Computed values

* Ga3AlLa4 (Cm, No. 8), ε_biax = +2% in the (001) plane: GGA-PBEsol cell volume per atom 27.5 A^3/atom
* Ga2Te3 (Cc): GGA-PBEsol cell volume per atom 30.5 A^3/atom
* InLuSe2 (Amm2, No. 38): SevenNet-0 (machine-learned potential) (remark: doubtful: it relaxed to a cell whose proportions differ from the given one's by over 8%) cell volume per atom 24.5 A^3/atom
* AlNaO2 (I-42d, No. 122): HSE cell volume per atom 12.2 A^3/atom
* Cu3AgPt (R3m, No. 160): r²SCAN cell volume per atom 13.6 A^3/atom
* AlGaN2 (P4/nmm, No. 129), P = 8 GPa: GGA-PBEsol cell volume per atom 8.6 A^3/atom
* CsCuSi2 (P42/mmc): r²SCAN cell volume per atom 47.7 A^3/atom
* TaAs (I41md, No. 109): r2SCAN50 cell volume per atom 16.6 A^3/atom
* YKTe2 (R-3m, No. 166): r2SCAN+rVV10 cell volume per atom 35.0 A^3/atom
* AgLu2O2 (I4/mmm, No. 139): MACE-MPA-0 (machine-learned potential) cell volume per atom 17.3 A^3/atom
* C40 CrSi2, ε_biax = -1% in the (0001) plane: r²SCAN cell volume per atom 11.4 A^3/atom; vs measured: unstrained CrSi2 (P6422): volume = 12.02 Å³/atom (diffraction)
* MnK2Cl4Br2 (I4/mmm, No. 139): GGA-PBEsol cell volume per atom 26.1 A^3/atom